Calculated properties

With DFT (r2SCAN), we obtain for the (11-20) surface of ScIn3GaN5 (R3m) (5.2 Å film) an E_surf of 1.59 J/m².

Calculations on Zn3Hg12Cd6Te19I2 (P1) (large pair separation) with hybrid DFT (HSE06) (remark: doubtful: it includes the strain energy of another functional's geometry) yield a binding energy Eb of the defect pair (negative for attraction) of -0.182 eV.

Calculations on Ni3B (I-4) with DFT (PBEsol) yield a V/N of 9.0 Å³ per atom. When Ni3B (Pnma) is measured, the volume is 9.48 Å³/atom (293 K, diffraction).

With PBEsol+DMFT, we obtain for a Ru-for-Sn substitution (Ru_Sn) in rock-salt tin monoselenide (Fm-3m) (1 out of 16) a max. long-lived d moment (PM state) of 0.046 μB and a maximum equal-time d-shell moment of 1.180 μB.

Calculations on HfCdN2 (P3m1) with hybrid DFT (HSE06) yield a hole effective mass (harmonic mean over directions) of 0.405 m_0.

Calculations on Zn2Cd2MgS5 (Imm2) with DFT (r2SCAN) yield a me* of 0.21 m_0.

With PET-OMat-S+D3(BJ) (machine-learned potential), we obtain for the (100) surface of CaPtH4 (Immm) (11.6 Å film) an E_surf of 0.78 J/m².

With r²SCAN+D3(BJ)+SOC, we obtain for the (10-10) surface of In2ZnLa3 (P-3m1) (4.7 Å thick layer) a DOS within ~0.2 eV of EF of 0.966 states/eV per atom.

Calculations on Ba2BiNbO6 (C2/m) with DFT-LDA yield a computed min. direct gap of 2.133 eV. Measurements on Ba2BiNbO6 (double perovskite, R-3) find a smallest direct gap of 3.24 eV (film, UV-vis transmission and reflection).

With DFT (PBEsol), we obtain for a neutral missing F atom (v_F) (site 1 of 3) in AuMgF5 (P-1) (28 atoms per supercell) an average nearest-neighbor outward relaxation at the defect site of 0.069 angstrom and a largest displacement of a host atom of 1.112 angstrom.

With r²SCAN+D4, we obtain for a S-for-Te substitution (S_Te) (site 1 of 4) in GaIn7Te4Se4 (Pm) (1 out of 8) (remark: doubtful: it includes the strain energy of another functional's geometry) a substitution energy E_sub of -0.70 eV.

With DFT-LDA, we obtain for the (100) surface of Sn2ZnBeAs4 (I-4) (5.7 Å thick layer) an ionization potential (IP) of 4.67 eV.

Calculations on the (100) surface of W4Mo (I4/m) (10.6 Å film) with DFT (r2SCAN) yield a mean nearest-neighbour (NN) spacing of 2.666 angstrom, a slab thickness between the outermost nuclei of 9.526 angstrom and a shortest interatomic contact of 2.593 angstrom.

Calculations on the (110) surface of MgRh5Zn4 (P4/mmm) (8.5 Å film) with DFT (PBEsol) yield an E_surf of 1.89 J/m².

Calculations on an Al-for-B substitution (Al_B) in hR24-tungsten triboride (1 out of 24) with optB88-vdW (remark: doubtful: it includes the strain energy of another functional's geometry) yield a substitution energy E_sub of 3.48 eV.

Calculations on TiCa2GeO6 (I4/m) with MACE-MPA-0 (machine-learned potential) yield a highest Γ-point phonon frequency of the simulation cell of 785.3 cm^-1.